yttrium manganese oxide (YMn2O4) in C2/c, No. 15 / r2SCAN+rVV10 (remark: not the ground state; doubtful: it includes the strain energy of another functional's geometry) / ΔHf: -2.7 eV per atom
titanium cobalt telluride (TiCoTe4) in P2/m, No. 10 / PBEsol / ΔHf: -0.4 eV per atom
NbRu2Al in Fm-3m / PBE / density: 9.051 g/cm3 / average nearest-neighbor distance: 2.677 Å / lattice parameter a: 6.182 Å / average of the 8 shortest interatomic distances from the Nb site: 2.677 Å; vs measured: a = 6.15 Å (295 K, powder X-ray diffraction)
α-KHF2 in I4/mcm, -0.75% uniaxial strain along [110] / PBEsol / ⟨ε⊥⟩: 0.170 %
double perovskite Ba2CoMoO6 / r2SCAN (remark: doubtful: the cell's symmetry or starting geometry may have kept it from a lower structure) / electronic density of states near the Fermi level (within about 0.2 eV): 0.467 states/eV per atom
InGaAsSb in Pmm2, +0.75% biaxial strain in the (001) plane / PET-OMAD-S (machine-learned potential) / lowest zone-centre optic mode frequency (negative when imaginary): 51.43 cm-1
tin strontium hafnium oxide (SnSrHf2O6) in Amm2, No. 38 / LDA / ΔHf: -3.3 eV per atom
wurtzite LiI, (0001) biaxial strain, ε∥ = +2.4%, ε⊥ = 0 / PBE / energy relative to the unstrained structure: 3.600 meV per atom / average in-plane stress (tensile positive): 0.737 GPa
MgGeN2 in P3m1, No. 156, biaxial ε∥ = +1%, (0001) plane / PBE0 / theoretical direct band gap: 2.025 eV; vs measured: MgGeN2 (Pna21): band gap = 4.28 eV (film, optical transmittance)
MnGa4 in Im-3m, +3.6% biaxial strain in the (001) plane / PET-OMat-S (machine-learned potential) / energy relative to the unstrained structure: 20.83 meV per atom / average in-plane stress (tensile positive): 4.995 GPa
indium scandium oxide (In3ScO6) in R3, No. 146 / PBEsol (remark: doubtful: it includes the strain energy of another functional's geometry) / ΔHf: -2.1 eV per atom
Nb4CN3 in Pm-3m, No. 221, cell parameters taken from Hf4CN3 / PBE / electronic density of states near the Fermi level (within about 0.2 eV): 0.543 states/eV per atom / polycrystalline shear modulus in the Voigt-Reuss-Hill approximation: 114.8 GPa / Young's modulus E in the Hill approximation: 290.8 GPa / second-order elastic constant C11: 401.9 GPa / second-order elastic constant C12: 110.4 GPa / second-order elastic constant C44: 97.79 GPa
hafnium zirconium titanium sulfide (HfZrTi2S8) in P3m1, No. 156, biaxial ε∥ = +3%, (0001) plane / optB88-vdW / theoretical bandgap: 0.2 eV
tantalum niobium oxide (TaNbO5) in Pm, No. 6, +1.5% strain along [001], no Poisson relaxation / PBE / theoretical direct band gap: 2.487 eV
indium gallium nitride (In3GaN4) in P63mc, No. 186, biaxial ε∥ = +1%, (10-10) plane / LDA / lattice parameter c: 5.597 Å / density: 6.892 g/cm3 / average nearest-neighbor distance: 2.015 Å / distance from gallium to the closest atom in its first coordination shell: 1.936 Å / longest Ga–X distance (X = first-shell neighbor): 1.962 Å / out-of-plane strain normal to (10-10): -0.849 %
Zr2VPd3Si3 in Amm2 / revTPSS / magnetization M: 0.1 Bohr magnetons per atom
ZnHgSTe in P3m1, No. 156 / HSE06 / theoretical bandgap: 0.5 eV
HfTiIr2Si4 in Pm, at 6 GPa / r2SCAN / longest Hf–X distance (X = first-shell neighbor): 2.979 Å / relative volume change: -3.187 %
CoAg in Fdd2 / MACE-MPA-0 (machine-learned potential) / highest Gamma-point phonon wavenumber of the calculated cell: 217.3 cm-1 / energy difference ΔE with respect to the P-6m2 ordered configuration: -26.69 meV per atom
TaNb3As2N2 in Cm, No. 8 / MACE-MPA-0 (machine-learned potential) (remark: doubtful: it relaxed to a cell whose proportions differ from the given one's by over 8%) / lowest zone-centre optic mode frequency (negative when imaginary): 67.10 cm-1
zirconium hafnium carbide (ZrHf2C3) in P-3m1, No. 164 / PBE / theoretical bandgap: 0.0 eV
B4N3P in Amm2 / r2SCAN (remark: doubtful) / conduction-band effective mass: 0.72 m_0
lanthanum lutetium aluminum oxide (LaLuAl2O6) in Pmma, No. 51, biaxial ε∥ = -1.2%, (010) plane / SevenNet-0 (machine-learned potential) / volume per atom: 10 Å3/atom
LaVS4 in P2/m, on the lattice of LaVSe4 / HSE06 / magnetization M: 0.3 Bohr magnetons per atom
manganese iron oxide (Mn2FeO3) in P-3m1, No. 164 / PBEsol / volume per atom: 10 Å3/atom
GeHfO4 in Cmmm, No. 65 / GW (G0W0@PBEsol) / theoretical direct band gap: 3.195 eV
TaNb5As3P3 in Cm, No. 8, under +1.2% shear between [010] and [001] / r2SCAN / electronic density of states near the Fermi level (within about 0.4 eV): 0.241 states/eV per atom / energy relative to the unstrained structure: 1.341 meV per atom / shear stress σs: 2.148 GPa
lutetium scandium oxide (LuScO3) in R3m, No. 160 / PBEsol / volume per atom: 13 Å3/atom
barium gold selenide (BaAu2Se2) in I4/mmm, No. 139 / LDA (remark: doubtful) / electronic density of states near the Fermi level (within about 0.2 eV): 0.063 states/eV per atom
simple cubic Sn / SevenNet-l3i5 (machine-learned potential) / highest Gamma-point phonon wavenumber of the calculated cell: 85.20 cm-1
HfSnO4 in Cmmm, +1% uniaxial strain along [010] / PBEsol / theoretical bandgap: 2.3 eV
M'-type YTaO4, uniaxial strain ε = -1% along [010] / PBE / volume per atom: 13 Å3/atom; vs measured: unstrained YTaO4 (P2/c): volume = 12.21 Å³/atom (diffraction)